First-principles data

(001)-oriented C1 N2 Nb1 Ti2 surface [Immm], 18.3 Å film by GGA-PBEsol → mean distance to the nearest neighbour 2.104 Å, distance between the film's outermost nuclei 16.68 Å, shortest distance between two atoms 2.019 Å
HfGeTe4 [Cmc21] by HSE06@PBE → calculated smallest direct gap 0.678 eV
K2 Li8 Nb1 O10 Ta1 [P1] by GGA-PBEsol → density 3.964 g/cm³, mean distance to the nearest neighbour 1.986 Å, lattice constant a 5.773 Å, lattice constant b 5.891 Å, lattice constant c 8.165 Å, mean distance from Nb to its 5 nearest neighbours 1.963 Å
(0001)-oriented dhcp cobalt metal surface, 13.9 Å film by GGA-PBE → work function 5.01 eV [experiment: Co (hcp, P63/mmc): work function 5.1 eV ((0001) face, 300 K, photoemission)]
BCT-zinc monoxide, neutral O vacancy, under +3% of biaxial strain in the (001) plane, 32-atom cell, O-rich by SevenNet-0 (machine-learned potential) → formation energy 4.46 eV
β-GaS [P63/mmc], sheet, 1 layer by PBE+D3(BJ) → electron affinity 3.73 eV
C2 Hf4 N3 Ti1 [Cm], neutral Ti on the Hf site (site 3 of 4), 30-atom cell by r²SCAN → density of states within about 0.4 eV of the Fermi level 0.235 states/eV per atom
MgSnAs2 [R3m] by SevenNet-l3i5 (machine-learned potential) → shear modulus (Hill average) 13.38 GPa, Young's modulus (Hill average) 36.36 GPa, elastic constant C11 66.37 GPa, elastic constant C12 38.39 GPa, elastic constant C13 28.02 GPa, elastic constant C33 64.30 GPa